When NiSr6 [Cmcm] is calculated with GGA-PBEsol, the volume is 44 Å³ per atom.

When N2PbSc3 [P6_3/mmc] is calculated with r2SCAN+rVV10, the volume is 15 Å³ per atom.

When BiCa3O6 [R-3] is calculated with r2SCAN meta-GGA, the volume is 15 Å³ per atom.

When GaHf6N3 [P21/m] is calculated with r2SCAN meta-GGA, the volume is 15 Å³ per atom.

We ran GGA-PBEsol on MnP-type rhodium germanide and found that its volume is 15 Å³ per atom. Experimentally, it has a volume of 15.01 Å³/atom (diffraction).

When NSc3Zn [Imma] is calculated with r2SCAN meta-GGA, the volume is 17 Å³ per atom.

When CsCOF3 [P21/c] is calculated with r2SCAN meta-GGA, the volume is 18 Å³ per atom.

When PdV2O6 [C2/c] is calculated with HSE06 hybrid DFT, the volume is 14 Å³ per atom.